Simulation summary

compound  symmetry  case  method  remark  result  expt.
Mg4ZnO5  C2/m  Li substituting for Mg (site 2 of 2), 12.5% Li  PBEsol  -  unit cell dimension a 9.889 angstrom; b-axis lattice constant 2.971 angstrom; lattice parameter c 7.296 angstrom; average distance from the dopant site to its 6 nearest neighbors 2.152 angstrom; change in cell volume per atom -1.061 %  -
HfTiO4  P2/c  -  r²SCAN+D3(BJ)-ATM  -  calculated E_g^dir 3.559 eV  -
ordered Sc₀.₅Al₀.₅N  -  slab cut parallel to the (110) plane, ~8 Å thick ({100} of the parent cubic lattice)  HSEsol  -  valence band maximum below the vacuum level 4.22 eV  -
Sc2AlN3  Cmcm  (001) surface, 8.7 Å film  LDA  -  surface energy per unit area 1.34 J/m^2  -
ordered CdSe₀.₅Te₀.₅  R3m, rhombohedral  -  PBEsol  -  unit cell dimension a 4.450 angstrom; lattice parameter c 21.80 angstrom  -
yttrium orthotantalate  P2₁, monoclinic  -  MACE-MPA-0 (machine-learned potential)  -  G_VRH 76.66 GPa; E_VRH 197.9 GPa; maximum phonon frequency at Γ (simulation cell) 761.4 cm^-1  YTaO4 (P2/c): Young's modulus 182 GPa (film, nanoindentation)
MoReSe4  C2/m  sheet, 1 layer  PBE+D3(BJ)  -  cleavage energy 0.59 J/m^2  -
ordered B₃Al₀.₅In₀.₅P₂As₂  P1, triclinic  -  PET-MAD-S 1.6 (machine-learned potential)  -  formation energy -0.08 eV/atom  -
beta-NaFeO2-type zinc germanium dinitride  -  -  PBEsol  -  formation energy -0.33 eV/atom  -
MnFe  Pm-3m  (110) surface, 7.8 Å film  MACE-MPA-0 (machine-learned potential)  -  surface energy per unit area 2.37 J/m^2  -
ZrTiN2  P3m1  Hf substituting for Zr, 1 in 9  PBEsol  -  unit cell dimension a 3.043 angstrom; lattice parameter c 5.252 angstrom; average distance from the dopant site to its 6 nearest neighbors 2.217 angstrom; change in cell volume per atom -0.168 %  -
zinc-blende gallium mononitride  -  (110) surface plane, 20.7 Å thick film  optB86b-vdW  doubtful: it includes the strain energy of another functional's geometry  surface energy per unit area 2.10 J/m^2  -
palladium monosilicide  -  slab cut parallel to the (100) plane, approx. thickness 11 Å, Al instead of the outermost Si  r2SCAN  -  D(E) averaged from about 0.2 eV below to about 0.2 eV above E_F 0.441 states/eV per atom  -
hafnium niobium aluminum carbide HfNb₃Al₂C₂  P3m1, trigonal  neutral V(Al) defect (next to 6 Al and 6 Nb), simulation box of 32 atoms  r2SCAN  -  average outward movement of the atoms coordinating the defect site -0.017 angstrom; maximum host-atom displacement Δr_max 0.078 angstrom  -
ScSbSeTe₂  R3m, rhombohedral  ultrathin sheet, layer count 3  PBE+D3(BJ)  doubtful  E_vac − E_F 5.68 eV  -
boron nitride  P-6m2, hexagonal  neutral V(B) defect (site 1 of 2), supercell of 48 atoms, under nitrogen-rich conditions  LDA  doubtful: it includes the strain energy of another functional's geometry  formation energy E_f 7.52 eV  -